First-principles data

Q: What does HSE06 give for BaCaCuZn4Ge3 [Pmm2, #25] (periodic 1/1 multilayer)?
A: The computed energy gap is 0.0 eV.

Task: estimate the SCAN result for VWBC [Pmm2, #25] (periodic 2/2 multilayer).
Answer: computed energy gap 0.0 eV

Task: estimate the N12 result for YLuGe2 [Pbcm, #57] (periodic 2/2 multilayer).
Answer: computed energy gap 0.0 eV

Task: estimate the r2SCAN result for scandium orthoaluminate [Pm-3m, #221].
Answer: computed energy gap 1.8 eV

Task: estimate the HSEsol result for Rb2TeSeS4 [P1, #1].
Answer: computed energy gap 2.1 eV

Task: estimate the HSE06 result for Cd2Ga2O5 [R3m, #160].
Answer: computed energy gap 1.4 eV

Q: What does HSE06+D3 give for a two-dimensional crystal of NbS2H (bilayer, parallel stacking, S over H)?
A: The computed energy gap is 2.8 eV.

Task: estimate the r2SCAN result for TiGeO4 [I41/amd].
Answer: computed energy gap 3.1 eV

Task: estimate the LDA (VWN) result for KNaCu2Se2 [P-3m1, #164] (remark: doubtful: the gap is so narrow that the bands may be crossed or inverted).
Answer: computed energy gap 0.0 eV

Task: estimate the HSE06 result for MoWFe2Pt4 [P4/mmm] (1 + 1 superlattice).
Answer: computed energy gap 0.0 eV

Q: What does vdW-DF-C09 give for KFeO3 [Pm-3m]?
A: The computed energy gap is 0.0 eV.

Q: What does LDA give for MgAg2SnTe4 [P-42m, #111]?
A: The computed energy gap is 0.0 eV.

Task: estimate the HSE06 result for Rh2PtAl4 [R-3m, #166].
Answer: computed energy gap 0.0 eV

Task: estimate the PBE0 result for KO [Cmce].
Answer: computed energy gap 4.9 eV

Q: What does WC give for Pb5SnS6 [P4/mmm]?
A: The computed energy gap is 0.0 eV.

Q: What does TM give for Mg4Ta2Pd3Pt3 [P4/mmm] (1 + 1 superlattice)?
A: The computed energy gap is 0.0 eV.

Q: What does HSE12s give for CsScCdS3 [Cmcm, #63]?
A: The computed energy gap is 3.3 eV.

Q: What does HSE12 give for Sr2MgZnN [P4/mmm]?
A: The computed energy gap is 0.0 eV.

Q: What does M11 give for α-copper(I) gallium oxide?
A: The computed energy gap is 8.9 eV.
As measured, it has a band gap of 2.55 eV (powder, optical absorption).

Q: What does HSE06 give for Z phase (NbCrN)?
A: The computed energy gap is 0.0 eV.

Q: What does HSE06 give for TaIr3 [P6_3/mmc, #194]?
A: The computed energy gap is 0.0 eV.

Q: What does TM give for La2NiCuAs2 [P-6m2, #187]?
A: The computed energy gap is 0.0 eV.

Q: What does r²SCAN+D3(BJ) give for In2AlGaSe6 [R3m, #160] (periodic 1/1 multilayer)?
A: The computed energy gap is 1.0 eV.

Task: estimate the LDA result for Y2BiO2 [I4/mmm, #139].
Answer: computed energy gap 0.0 eV
In the lab, it shows a band gap of 0 eV (a metal, no gap).